According to DFT-PBEsol, a freestanding sheet of orthorhombic GeS (3 monolayers) has a calculated min. direct gap of 1.307 eV. When bulk GeS (Pnma) is measured, the smallest direct gap is 1.7 eV (single crystal, 20 K, photoreflectance).

According to DFT-PBEsol, the (100) face of B27 TiSi (6.5 Å slab) has a mean nearest-neighbour distance of 2.428 Å, a slab thickness between the outermost nuclei of 4.801 Å and a closest atom–atom distance of 2.364 Å.

At the DFT-r2SCAN level, a boron-for-carbon substitution (B(C)) in Si2GeC (P63mc) (substituted fraction x = 1/8) shows a substitution energy E_sub of -1.35 eV.

At the DFT-PBE level, GeScBiSe2Te2 (Pmm2) (remark: doubtful) shows an electronic density of states near the Fermi level (within about 0.4 eV) of 0.129 states/eV per atom.

At the HSE06@PBE level, a bismuth-for-arsenic substitution (Bi(As)) (site 1 of 3) in ordered GaP0.25As0.75 (R3m) (substituted fraction x = 1/12) shows a calculated largest energy gap near the Fermi level of 1.013 eV and a calculated energy of the lowest unoccupied state relative to the highest occupied state of 1.013 eV. Experiment gives GaP0.25As0.75 (alloy, F-43m) a band gap of 1.72 eV (film, photoluminescence).

At the rev-vdW-DF2 level, the (11-20) surface of PbCdSeTe (R3m) (4.3 Å film) shows a specific surface energy of 0.27 J/m².

According to DFT-PBEsol, a neutral missing nickel atom (v(Ni)) in KNi2Se2 (I4/mmm) (25-atom simulation cell) has an electronic density of states near the Fermi level (within about 0.4 eV) of 1.020 states/eV per atom.

At the DFT-PBEsol level, Co4Pd3 (C2/m) shows a volume per atom of 12.4 A^3/atom.

According to DFT-PBEsol, the (010) surface of In2AlP3 (Imm2) (12.2 Å film) has an electron affinity of 4.07 eV.

According to DFT-r2SCAN, HfSnO4 (I41/a) has a volume per atom of 11.3 A^3/atom.

According to PBE+D3(BJ), low cristobalite (SiO2) (remark: doubtful: it includes the strain energy of another functional's geometry) has a ΔHf of -2.82 eV per atom. Measurements on it find a formation enthalpy of -904.55 kJ/mol (low cristobalite (α), 298 K).

At the PET-MAD-S 1.6 (machine-learned potential) level, ordered CdS0.2Se0.4Te0.4 (R3m) shows a volume per atom of 30.5 A^3/atom.

According to DFT-PBE, a neutral missing carbon atom (v(C)) (site 2 of 4) in MgHfOs2C4 (P4mm) (32-atom simulation cell) has a mean outward NN displacement Δr around the defect of -0.162 Å and a maximum host-atom displacement of 0.171 Å.

At the DFT (LDA) level, the (001) surface of B20 MnSi (P213) (4.5 Å film) (remark: doubtful: it includes the strain energy of another functional's geometry) shows a specific surface energy of 2.46 J/m².

According to DFT-PBEsol, GeSi7 (Pm) has a lattice parameter a of 6.354 Å, a b of 3.844 Å, a cell parameter along the c axis of 6.658 Å, a ρ of 2.749 g/cm³, a mean nearest-neighbour distance of 2.353 Å and an average distance between Ge and its 4 nearest neighbours of 2.388 Å.

According to rev-vdW-DF2, a neutral missing iodine atom (v(I)) in FeI2 (P-3m1) (24-atom simulation cell) has a mean outward NN displacement Δr around the defect of 0.713 Å and a maximum host-atom displacement of 0.892 Å.